{"formula": "Ruddlesden-Popper Sr3Fe2O7", "xc": "r²SCAN+U", "net spin moment [Bohr magnetons per atom]": 0.67}
{"formula": "Mn3V(PO4)6", "sg": "R3, no. 146", "xc": "DFT (r2SCAN)", "net spin moment [Bohr magnetons per atom]": 0.06}
{"formula": "Ba2NiReO6", "sg": "Fm-3m", "xc": "DFT (r2SCAN)", "net spin moment [Bohr magnetons per atom]": 0.30, "experiment": "saturation moment per atom = 0.1 μB"}
{"formula": "GdRu2SiC", "sg": "Cmcm, no. 63", "xc": "DFT (r2SCAN)", "net spin moment [Bohr magnetons per atom]": 0.00}
{"formula": "Y2Fe17C3", "sg": "R-3m", "xc": "DFT (r2SCAN)", "net spin moment [Bohr magnetons per atom]": 1.91}
{"formula": "gadolinium zirconate pyrochlore", "xc": "DFT (r2SCAN)", "net spin moment [Bohr magnetons per atom]": 0.00}
{"formula": "NbCoAs", "sg": "Pnma, no. 62", "xc": "DFT (r2SCAN)", "net spin moment [Bohr magnetons per atom]": 0.27}
{"formula": "Fe3P", "sg": "I-4", "xc": "DFT (r2SCAN)", "net spin moment [Bohr magnetons per atom]": 1.74, "experiment": "saturation moment per atom = 1.38 μB"}
{"formula": "CeHCl2", "sg": "P63/mmc, no. 194", "xc": "r²SCAN+rVV10", "net spin moment [Bohr magnetons per atom]": 0.00}
{"formula": "FePtTe4", "sg": "P2/m, no. 10", "xc": "r²SCAN+rVV10", "net spin moment [Bohr magnetons per atom]": 0.00}
{"formula": "Sr4PdTl3", "sg": "P4/mmm, no. 123", "xc": "DFT (r2SCAN)", "net spin moment [Bohr magnetons per atom]": 0.00}
{"formula": "BaGd2O4", "sg": "Pnma", "xc": "DFT (r2SCAN)", "net spin moment [Bohr magnetons per atom]": 0.00}
{"formula": "B2 MnZn", "sg": "Pm-3m, no. 221", "xc": "DFT (r2SCAN)", "net spin moment [Bohr magnetons per atom]": 0.00}
{"formula": "TlAg2RuBr8", "sg": "P2/m, no. 10", "xc": "r²SCAN+rVV10", "net spin moment [Bohr magnetons per atom]": 0.00}
{"formula": "NbV2O7", "sg": "Pa-3", "xc": "DFT (r2SCAN)", "net spin moment [Bohr magnetons per atom]": 0.08}
{"formula": "MnU2N3", "sg": "Immm, no. 71", "xc": "DFT (r2SCAN)", "net spin moment [Bohr magnetons per atom]": 0.26}
{"formula": "A-site-ordered perovskite BaLaCo2O6", "sg": "P4/mmm, no. 123", "xc": "r²SCAN+U", "net spin moment [Bohr magnetons per atom]": 0.00, "experiment": "saturation moment per atom = 0.3 μB (5 K, SQUID magnetometry)"}
{"formula": "Pd2N2F3", "sg": "C2/m", "xc": "r²SCAN+rVV10", "net spin moment [Bohr magnetons per atom]": 0.00}
{"formula": "La2MoO5", "sg": "I4/m, no. 87", "xc": "r²SCAN+U", "net spin moment [Bohr magnetons per atom]": 0.00}
{"formula": "GdOAt", "sg": "P4/nmm", "xc": "r²SCAN+rVV10", "net spin moment [Bohr magnetons per atom]": 0.00}
{"formula": "2H-vanadium(IV) selenide", "xc": "r²SCAN+rVV10", "net spin moment [Bohr magnetons per atom]": 0.00}
{"formula": "double perovskite Ba2NiOsO6", "xc": "r²SCAN+U", "net spin moment [Bohr magnetons per atom]": 0.40, "experiment": "Ba2NiOsO6 (P-3m1): saturation moment per atom = 0.071 μB (powder, 5 K, SQUID isothermal magnetization)"}
{"formula": "La2MnVO6", "sg": "P21/c, no. 14", "xc": "r²SCAN+U", "net spin moment [Bohr magnetons per atom]": 0.60}
{"formula": "Cu3WO6", "sg": "Pa-3, no. 205", "xc": "DFT (r2SCAN)", "net spin moment [Bohr magnetons per atom]": 0.00}